When YAlO3 (perovskite, Pnma) is measured, the formation enthalpy is -1813.4 kJ/mol (298 K). r2SCAN+D3(BJ)-ATM predicts that YAlO3 in Imma has a ΔE_f of -3.67 eV/atom.
r2SCAN predicts that rhombohedral Ba4As2HBr in R-3m has a ΔE_f of -1.48 eV/atom.
HSE12s predicts that MoIr5 in Cmmm has a frequency of the lowest Γ-point optical mode (negative values denote imaginary frequencies) of 100.5 cm⁻¹.
Experimentally, NiCN2 (P63/mmc) has a volume of 9.98 Å³/atom (293 K, diffraction). BEEF-vdW predicts that hexagonal NiCN2 in P-6m2 has a volume of 10.2 Å³/atom.
r2SCAN gives tetragonal ordered Rb0.5K0.5AuC2 in P-4m2 a maximum phonon frequency at Γ (simulation cell) of 2041 cm⁻¹ and an energy of mixing ΔE_mix (reference states: KAuC2 and RbAuC2, both in space group P42/mmc) of -1.381 meV/atom.
When HfO2 (phase not stated) is measured, the smallest direct gap is 5.9 eV. HSE06 predicts that monoclinic HfO2 in C2/m has a calculated E_g^dir of 6.622 eV.
HSE03 predicts that trigonal CaPd2AgZn2 in P-3m1 (remark: without LO-TO splitting) has a highest optical phonon frequency at Γ of 190 cm⁻¹.
PBEsol gives orthorhombic ordered Hg0.75Zn0.25S0.5Te0.5 in Amm2 a shear modulus (VRH average) of 14.78 GPa, an isotropic Young's modulus in the Voigt–Reuss–Hill (VRH) scheme of 40.45 GPa, a maximum phonon frequency at Γ (simulation cell) of 248.2 cm⁻¹, a Poisson's ratio (Hill) of 0.368, a polycrystalline P-wave velocity of 3.117 km s⁻¹ and a S-wave velocity of the polycrystalline material of 1.422 km s⁻¹.
TPSSh gives monoclinic Au2N2C2SO in Pm a calculated band gap of 2.66 eV.
r2SCAN gives monoclinic MgPbCdSnTe4 in P2/m an average nearest-neighbor distance around Pb (CN = 6) of 3.217 Å and an average nearest-neighbor distance around Mg (CN = 6) of 3.039 Å.
PBEsol predicts that monoclinic Na3CuAgAuC6 in Cm has a polycrystalline P-wave velocity of 4.378 km s⁻¹, a S-wave velocity of the polycrystalline material of 2.396 km s⁻¹ and a Debye characteristic temperature from elastic data of 305.5 K.
PBEsol gives tetragonal Ca4Sc4Ga2O13 in I-42m a CBM effective mass of 0.49 m_0.
rMGGAC gives trigonal Pb3S2Se in P-3m1 (remark: doubtful) an orientationally averaged effective hole mass (harmonic average) of 0.131 m_0.
r2SCAN predicts that trigonal TiRhZn in P-3m1 has a volume of 14.4 Å³/atom.
r2SCAN gives monoclinic ordered Ba0.5Sr0.5LaSe3 in Cm a density ρ of 4.407 g/cm³, a mean nearest-neighbour distance of 2.864 Å, a cell parameter a of 16.52 Å, a unit cell dimension b of 5.668 Å, a lattice parameter c of 8.270 Å and a β (conventional cell) of 108.1 degrees.
r2SCAN predicts that Li2TaBiO6 in R3 (+1.5% biaxial strain in the (0001) plane, other dimensions held) has a calculated band gap of 1.98 eV.
r2SCAN gives tetragonal LaZnGa in P4/nmm a volume of 23.7 Å³/atom.
HSE06 gives rhombohedral KHSe in R3m a calculated band gap of 3.80 eV.
Experiment gives TlBiS2 (R-3m) a volume of 26.59 Å³/atom (295 K, diffraction). r2SCAN predicts that rhombohedral TlBiS2 in R-3m has a volume of 27.3 Å³/atom.
LDA predicts that cubic Si4C3Ge in P-43m (+3% biaxial strain in the (001) plane) has a calculated band gap of 0.00 eV.
MACE-MPA-0 (machine-learned potential) predicts that tetragonal CuAlSnTe4 in I-4 (remark: without LO-TO splitting) has a highest optical phonon frequency at Γ of 277 cm⁻¹.
PBEsol predicts that tetragonal Y2PdAg in P4/mmm (+1% biaxial strain in the (110) plane) has a frequency of the lowest Γ-point optical mode (negative values denote imaginary frequencies) of 77.90 cm⁻¹.
Measurements on unstrained SiS2 (I-42d) find a volume of 21.34 Å³/atom (diffraction). r2SCAN gives tetragonal SiS2 in I-42d (+0.75% uniaxial strain along [110]) a volume of 22.4 Å³/atom.
TM predicts that triclinic ordered CaAs0.5P3.5 in P1 has a CBM effective mass of 0.68 m_0.